crystal & space group & case & functional & result & observed \\
\hline
B11 TiCu & - & - & DFT (LDA) & near-Fermi-level density of states (DOS, window half-width ≈ 0.2 eV) 0.605 states/eV per atom; avg. Fermi velocity v$_{F}$ 3.947 10⁵ m/s & - \\
ZrSc$_{3}$N$_{4}$ & Pm$\bar{3}$m, No. 221 & - & PET-OMAD-S (machine-learned potential) & Voigt–Reuss–Hill shear modulus 173.0 GPa; aggregate Young's modulus Y (VRH) 405.9 GPa; maximum zone-centre vibrational frequency of the computational cell 535.8 cm-1; E$_{mix}$ (ref. ZrN and ScN, both Fm$\bar{3}$m) -37.76 meV atom⁻¹; ν$_{H}$ 0.173; speed of sound (longitudinal, polycrystalline) 9.172 km s⁻¹ & - \\
TiSiC$_{2}$ & P3m1, No. 156 & -1% [0001] uniaxial strain & PET-OMAD-S (machine-learned potential) & volume 11.6 A^3/atom & - \\
zincblende aluminum monophosphide & F$\bar{4}$3m, No. 216 & - & DFT-PBEsol & elastic constant C$_{44}$ 59.79 GPa; ν$_{H}$ 0.275; empirically estimated Vickers hardness 6.944 GPa; speed of sound (longitudinal, polycrystalline) 7.933 km s⁻¹; aggregate shear-wave velocity V$_{S}$ 4.419 km s⁻¹; Debye temperature from elastic constants 535.9 K & Knoop hardness = 500 kgf/mm² (zincblende, 300 K), Debye temperature = 687 K (300 K) \\
zinc-blende InP & F-43m & +2.4% uniaxial strain along [111], other dimensions held & PBE+D3(BJ) & m$_{h}$* (harmonic average over directions) 0.100 m0 & unstrained InP (F-43m): hole mass = 0.4 m_e (298 K) \\
body-centered cubic vanadium metal & - & biaxially strained by -0.5% in the (001) plane & DFT (r2SCAN) & volume 13.2 A^3/atom & unstrained V (Im-3m): volume = 13.88 Å³/atom (diffraction) \\
orthorhombic calcium dibromide & - & - & DFT-PBEsol & volume 31.9 A^3/atom & volume = 32.74 Å³/atom (diffraction) \\
AgMo$_{3}$ & Pm$\bar{3}$m, No. 221 & - & EAM (force field) & wavenumber of the lowest-lying optical phonon at the Brillouin zone centre (negative if imaginary) 130.8 cm-1 & - \\
zircon (ZrSiO$_{4}$) & - & - & vdW-DF & computed smallest direct gap 4.572 eV & - \\
Hf$_{2}$TaC$_{2}$N & P$\bar{3}$m1, No. 164 & - & DFT-PBE & volume 11.8 A^3/atom & - \\
L12 HfAl3 & Pm-3m & - & DFT (LDA) & speed of sound (longitudinal, polycrystalline) 5.671 km s⁻¹; aggregate shear-wave velocity V$_{S}$ 3.309 km s⁻¹; Debye temperature from elastic constants 431.0 K & - \\
B2 YZn & Pm$\bar{3}$m, No. 221 & biaxially strained by +2% in the (001) plane & DFT-PBEsol & crystallographic density D$_{x}$ 5.754 g/cc; mean nearest-neighbour distance 3.071 Å; min. Y–1NN distance 3.071 Å; longest Y–neighbour distance in the first coordination sphere 3.071 Å & - \\